Crystal	Symmetry	System	Method	Atomic volume [Å³/atom]	measured
rock salt scandium(III) nitride	-	at 4 GPa	DFT (LDA)	11	ScN (Fm-3m) at ambient pressure: volume 11.39 Å³/atom (diffraction)
antifluorite disodium telluride	-	at 4.5 GPa	PW91	28	Na2Te (Fm-3m) at ambient pressure: volume 32.42 Å³/atom (diffraction)
beta-plumbic oxide	P4₂/mnm	-	DFT-r2SCAN	14	volume 13.88 Å³/atom (diffraction)
ScAlN₂	P4/nmm	+0.8% biaxial strain in the (001) plane	DFT-r2SCAN	10	-
TiAgPt₂	P6̄m2	-	PET-OMat-S (machine-learned potential)	16	-
marcasite-type ruthenium diarsenide	Pnnm	-0.75% biaxial strain in the (100) plane	PET-OMat-S (machine-learned potential)	17	unstrained RuAs2 (Pnnm): volume 16.61 Å³/atom (diffraction)
NbTiMo₂	Fm3̄m	-	DFT-PBE	16	-
rock salt rubidium hydride	Fm3̄m	-	DFT-PBEsol	26	volume 27.50 Å³/atom (diffraction)
rock salt barium monosulfide	Fm3̄m	-1.6% biaxial strain in the (110) plane	DFT-PBEsol	31	unstrained BaS (Fm-3m): volume 32.58 Å³/atom (diffraction)
hexagonal lanthanum oxysulphide	-	-	PET-OMAD-S (machine-learned potential)	20	volume 19.70 Å³/atom (diffraction)
sphalerite (zinc monosulfide)	-	+1.5% uniaxial strain along [001]	DFT (LDA)	19	unstrained ZnS (F-43m): volume 19.78 Å³/atom (diffraction)
face-centered cubic iridium	-	-	DFT-PBE	15	volume 14.15 Å³/atom (diffraction)
zinc-blende GaP	F-43m	at 0.5 GPa	GFN1-xTB (tight binding)	22	GaP (F-43m) at ambient pressure: volume 20.24 Å³/atom (diffraction)
L12 Ni₃Ge	-	at 12 GPa	DFT-PBE	11	-
ThCr2Si2-type BaCu₂S₂	-	+1.5% biaxial strain in the (001) plane	DFT-PBEsol	19	unstrained BaCu2S2 (Pnma): volume 19.67 Å³/atom (diffraction)
LaRh₃B₂	P6/mmm	-	PET-MAD-S 1.6 (machine-learned potential)	14	volume 13.63 Å³/atom (diffraction)
zircon-type YAsO4	I41/amd	-	PET-OMAD-S (machine-learned potential)	13	volume 12.40 Å³/atom (diffraction)
ZrTiC	R3m	-	DFT-PBE	15	-
Hf3TaC4	Pm-3m	-	DFT-PBE	12	-
rock salt hafnium(IV) carbide	Fm3̄m	-1.5% uniaxial strain along [001]	DFT-PBEsol	12	-
RhNiAl₂	P4/mmm	-	DFT-PBE	13	-
Ti2NbCN2	I4mm	-	SevenNet-l3i5 (machine-learned potential)	10	-
Hf3TiB8	P6/mmm	-	PET-OMAD-S (machine-learned potential)	9	-
LaGe₂ (lanthanum digermanide)	I4/mmm	-	PET-OMat-S (machine-learned potential)	27	-